Simulation summary

AsGa5P2Sb2 in R3m
functional: LDA
calculated bandgap energy: 0.00 eV

Ag4GaY in F-43m
functional: HSE06
calculated bandgap energy: 0.00 eV

Cu3La2Si in Pmm2
functional: PBEsol
calculated bandgap energy: 0.00 eV

Rh5Cd in P4/mmm, +1.2% uniaxial strain along [110]
functional: r2SCAN
calculated bandgap energy: 0.00 eV

Al2Au2SSe3 in C2
functional: HSE06
calculated bandgap energy: 2.74 eV

LaFe2Ge2 in I4/mmm, -0.8% uniaxial strain along [100]
functional: TASK
calculated bandgap energy: 0.00 eV
experiment: unstrained LaFe2Ge2 (I4/mmm): band gap = 0 eV (a metal, no gap)

Ge2SrTe3 in P-3m1
functional: GW (G0W0@PBE)
calculated bandgap energy: 1.47 eV

BiInNi in F-43m
functional: PBEsol
calculated bandgap energy: 0.00 eV

MoSnTe4 in Cm
functional: HSE06
calculated bandgap energy: 0.00 eV

Al3Cu2NiY2Zr in Amm2
functional: vdW-DF3-opt2
calculated bandgap energy: 0.00 eV

AlGa2InSb4 in R3m
functional: r2SCAN
remark: doubtful: the gap is so narrow that the bands may be crossed or inverted
calculated bandgap energy: 0.08 eV

CdInAsS in R3m, +1.5% uniaxial strain along [0001]
functional: B3PW91
calculated bandgap energy: 0.98 eV